When sodium lanthanum titanate [Fm-3m, No. 225] (P = 1.5 GPa) is calculated with r2SCAN, the volume per atom is 12 Å^3/atom. When IrRh [Pmmm, No. 47] (uniaxial strain ∥ [001]: -0.5%) is calculated with PBE, the volume per atom is 14 Å^3/atom. We ran PBEsol on InVSe4 [P2_1/c, No. 14] (uniaxial strain ∥ [010]: +1%) and found that its volume per atom is 21 Å^3/atom. When Ru4Pt2NiAl7 [P4mm, No. 99] (P = 2 GPa) is calculated with PET-MAD-S 1.6 (machine-learned potential), the volume per atom is 13 Å^3/atom. When BaYbPBr [R3m, No. 160] (uniaxial strain ∥ [0001]: -2.4%) is calculated with PBE, the volume per atom is 32 Å^3/atom. We ran PET-OMat-S+D3(BJ) (machine-learned potential) on matlockite-type yttrium oxychloride (biaxial ε∥ = +1.5%, (110) plane) and found that its volume per atom is 17 Å^3/atom. In experiments on unstrained YOCl (P4/nmm), the volume is 16.75 Å³/atom (diffraction). When ordered Cd0.8Hg0.2S [P3m1, No. 156] is calculated with PET-MAD-S 1.6 (machine-learned potential), the volume per atom is 26 Å^3/atom. We ran PET-MAD-S 1.6 (machine-learned potential) on ordered Zr1.5Hf1.5N4 [Imm2, No. 44] and found that its volume per atom is 13 Å^3/atom. We ran PBEsol on NbMnB2 [Amm2, No. 38] and found that its volume per atom is 10 Å^3/atom. We ran PET-OMat-S (machine-learned potential) on Rh5B4 [P63/mmc] and found that its volume per atom is 11 Å^3/atom. Experimentally, it has a volume of 10.72 Å³/atom (diffraction). We ran PBE on Ag2ZnO2 [P21/c] (+2% biaxial strain in the (100) plane) and found that its volume per atom is 15 Å^3/atom. We ran PBE+D3(BJ) on ordered Cd0.5Hg0.5Te [P-4m2, No. 115] and found that its volume per atom is 35 Å^3/atom.